With OFR2, we obtain for Ti2Si (P-62m, hexagonal) an average DOS within approximately ±0.2 eV of the Fermi level of 0.557 states/eV per atom. With r2SCAN+SOC, we obtain for ordered LaTe0.5S0.5 (R3m, rhombohedral) (lattice parameters set to Y2TeS values) an average DOS within approximately ±0.2 eV of the Fermi level of 0.163 states/eV per atom and an average band velocity magnitude at E_F of 3.610 10⁵ m/s. With PBEsol, we obtain for HfPt2Cu (P4/mmm, tetragonal) a ρ_0λ averaged over transport directions of 12.41 10⁻¹⁶ Ω m², an in-plane ρ_0 × λ (⊥ c) of 22.37 10⁻¹⁶ Ω m², a ρ_0λ along c of 6.570 10⁻¹⁶ Ω m², a polycrystalline Poisson's ratio ν (Hill average) of 0.362, a longitudinal wave velocity of the polycrystalline aggregate of 4.222 km s⁻¹ and a v_t (polycrystal) of 1.963 km s⁻¹. With PET-OMAD-S (machine-learned potential), we obtain for MgSn2 (R-3m, rhombohedral) an elastic constant C44 of 16.08 GPa, a polycrystalline Poisson's ratio ν (Hill average) of 0.350, a longitudinal wave velocity of the polycrystalline aggregate of 3.253 km s⁻¹, a v_t (polycrystal) of 1.563 km s⁻¹ and a Θ_D (elastic) of 174.5 K. Calculations on NaIrS2 (P-3m1, trigonal) with PET-OMAD-S (machine-learned potential) yield a mean atomic volume of 17.8 A^3/atom. Calculations on AlB2-type ZrB2 (P6/mmm) (-0.8% uniaxial strain along [1-100]) with LAK yield a mean atomic volume of 10.4 A^3/atom. Experimentally, unstrained ZrB2 (P6/mmm) has a volume of 10.18 Å³/atom (diffraction). With SCAN, we obtain for BeZnS2 (P-4m2, tetragonal) (pressurized to 6 GPa) a mean atomic volume of 15.8 A^3/atom. Calculations on SrAu2Ga (R-3m, rhombohedral) with r2SCAN yield a calculated energy band gap of 0.00 eV. With PBEsol, we obtain for Ir3Ge (I4/mcm, tetragonal) a Θ_D (elastic) of 352.5 K. With PBEsol, we obtain for Mg2Cu3P (R-3m) (remark: without LO-TO splitting) a top zone-centre optical mode of 336 cm^-1. Calculations on NbWAl (Imma, orthorhombic) with r2SCAN yield a mean atomic volume of 16.5 A^3/atom. Calculations on B19 WIr (Pmma, orthorhombic) (biaxially strained by +0.8% in the (001) plane) with PET-OMat-S (machine-learned potential) yield a lowest optical phonon frequency at Γ (imaginary shown as negative) of 78.94 cm^-1.